Simulation summary

the bismuth selenide Bi₃Se₄ in R-3m was studied in r²SCAN+rVV10, where its volume equals 29.1 Å³/atom. As measured, Bi3Se4 (R-3m) has a volume of 29.67 Å³/atom (diffraction).

Within DFT-PBE, In2GaN3 in Cmc21 is found to have a volume of 14.5 Å³/atom.

Na2CuF4 in P21/c was studied in DFT-r2SCAN, where its volume equals 12.0 Å³/atom. Experiment gives it a volume of 12.26 Å³/atom (diffraction).

ZrTiO4 in Pc was studied in PBE+rVV10L, where its volume equals 11.1 Å³/atom.

B2 CuZn was studied in PET-OMat-S (machine-learned potential), where its volume equals 13.0 Å³/atom. In the lab, CuZn (Pm-3m) shows a volume of 12.77 Å³/atom (diffraction).

Within SevenNet-0 (machine-learned potential), TiGeO₄ in Cmmm is found to have a volume of 10.3 Å³/atom.

Si₅C in I-4m2 was studied in DFT-PBEsol, where its volume equals 16.4 Å³/atom.

rock-salt TiN in Fm-3m was studied in r²SCAN+rVV10, where its volume equals 9.4 Å³/atom. In experiments on it, the volume is 9.51 Å³/atom (diffraction).

Within r²SCAN+D3(BJ)-ATM, B1 hafnium nitride is found to have a volume of 11.5 Å³/atom. In experiments on it, the volume is 11.53 Å³/atom (diffraction).

gallium phosphide (GaP) was studied in PET-OMat-S (machine-learned potential), where its volume equals 20.9 Å³/atom. Measurements on it find a volume of 20.24 Å³/atom (diffraction).

Within MACE-MPA-0 (machine-learned potential), the yttrium indium aluminum oxide YInAl₆O₁₂ in P1 is found to have a volume of 11.1 Å³/atom.

Within DFT-PBE, the yttrium scandium indium nitride Y₂Sc₃InN₆ in Pm is found to have a volume of 15.0 Å³/atom.

rhombohedral aluminum carbide in R-3m was studied in PET-MAD-S 1.6 (machine-learned potential), where its volume equals 11.5 Å³/atom. Experimentally, Al4C3 (R-3m) has a volume of 11.42 Å³/atom (diffraction).

Y₂ScInAlN₅ in Imm2 was studied in DFT-PBEsol, where its volume equals 12.3 Å³/atom.

4H-tin disulfide in P6₃mc was studied in PBE+D3(BJ), where its volume equals 22.5 Å³/atom.

Within DFT-r2SCAN, In₆Ga₆AsP₂Sb₉ in P1 is found to have a volume of 29.7 Å³/atom.

Ga3Sb2As in Cm was studied in DFT-PBEsol, where its volume equals 26.5 Å³/atom.

Within DFT-r2SCAN, the hafnium tantalum niobium carbide HfTa₂NbC₄ in C2/m is found to have a volume of 11.4 Å³/atom.

TiTa intermetallic in Cmmm was studied in MACE-MPA-0 (machine-learned potential), where its volume equals 17.5 Å³/atom.

ilmenite CdTiO3 in R-3 was studied in DFT-r2SCAN, where its volume equals 11.9 Å³/atom. In experiments on it, the volume is 11.85 Å³/atom (diffraction).

Within SevenNet-0 (machine-learned potential), SnGe3F8 in C2 is found to have a volume of 17.6 Å³/atom.

Within revPBE, R-niobium(V) oxide in C2/m is found to have a volume of 14.6 Å³/atom. As measured, it has a volume of 14.64 Å³/atom (diffraction).

Within r²SCAN+rVV10, Ge4STeSe2 in Pm is found to have a volume of 24.2 Å³/atom.

Within DFT-PBEsol, Pt₂Pd₆SiGe₇ in Cm is found to have a volume of 15.8 Å³/atom.